First-principles data

1. In6CdZn2W3 in Fmmm, orthorhombic: PET-OMAD-S (machine-learned potential) E_form 0.42 eV per atom
2. SnCuAgSc in F-43m, cubic: LDA (remark: doubtful: it includes the strain energy of another functional's geometry) E_form -0.33 eV per atom
3. Zn3Mg3SiO8 in C2/m, monoclinic: SevenNet-l3i5 (machine-learned potential) E_form -2.14 eV per atom
4. Ru3W5 in P4/mmm, tetragonal: GGA-PBEsol E_form 0.29 eV per atom
5. Nb2TaSi2C5 in P3m1, trigonal: MS-PBEl E_form 0.04 eV per atom
6. Cu4NbCd in F-43m, cubic: r²SCAN-L E_form 0.12 eV per atom
7. Pb3InO in Pm-3m: SevenNet-0 (machine-learned potential) E_form -0.27 eV per atom
8. AlGaScN3 in Imm2, orthorhombic: GGA-PBEsol E_form -1.14 eV per atom
9. Zn2CdMg2O5 in R3m, rhombohedral: HSE E_form -1.85 eV per atom
10. La6AsPSe4 in C2/m, monoclinic: GGA-PBEsol E_form -1.91 eV per atom
11. TiZnY2O6 in R-3, rhombohedral: MS-B86bl E_form -2.86 eV per atom
12. Ga2AlIn2P4As in Cm, monoclinic: PBEsol+D3(BJ) (remark: doubtful: it includes the strain energy of another functional's geometry) E_form -0.28 eV per atom
13. TlAgTe in P4/nmm, tetragonal: WC (remark: doubtful: it includes the strain energy of another functional's geometry) E_form -0.12 eV per atom; vs observed: TlAgTe (Pnma): formation enthalpy -63.59 kJ/mol (298 K, EMF)
14. Al7P4Sb3 in R3m: r²SCAN+rVV10 (remark: doubtful: it includes the strain energy of another functional's geometry) E_form -0.42 eV per atom
15. Nb4Ta3Sc in P4/mmm, tetragonal: HSE E_form 0.10 eV per atom
16. GaCdAsTe in R3m, rhombohedral: r²SCAN E_form -0.38 eV per atom
17. NiCaBa in P21/m, monoclinic: r²SCAN E_form -0.01 eV per atom
18. In2ScKI5Cl in P1, triclinic: r²SCAN E_form -1.34 eV per atom
19. tritin tetroxide in P21/c, monoclinic: HSE (remark: doubtful: it includes the strain energy of another functional's geometry) E_form -1.45 eV per atom
20. In4GaPSb4 in R3m: GGA-PBEsol E_form -0.03 eV per atom
21. Pt2HfS5Se in P3m1, trigonal: HSE06+D3(BJ) E_form -0.92 eV per atom
22. ZnBeSi2Sb2P2 in C2, monoclinic: BLYP E_form -0.11 eV per atom
23. Al2La2Sc in Cmmm, orthorhombic: mBEEF (remark: doubtful: it relaxed to a cell whose proportions differ from the given one's by over 8%) E_form -0.28 eV per atom
24. CuNi4W in F-43m, cubic: GGA-PBEsol E_form 0.04 eV per atom
25. ordered Hg0.5Zn0.5Se in P3m1, trigonal: r²SCAN E_form -0.51 eV per atom
26. CdGaAlSeS2Te in P1: rVV10 E_form -0.73 eV per atom
27. Be4Li2NaKSb4 in C2/m, monoclinic: r²SCAN E_form -0.29 eV per atom
28. Y4SbP2Se in P2/m: r²SCAN+D3(BJ) (remark: doubtful: it includes the strain energy of another functional's geometry) E_form -1.88 eV per atom
29. RhNaBr6 in R-3, rhombohedral: GGA-PBEsol E_form -0.65 eV per atom
30. PbMg2GeAs4 in I-4, tetragonal: r²SCAN+D3(BJ) E_form -0.29 eV per atom
31. Ir2HfSc2 in P-3m1, trigonal: LDA E_form -0.84 eV per atom
32. SnInCu2Ba in I-4m2, tetragonal: r²SCAN E_form -0.25 eV per atom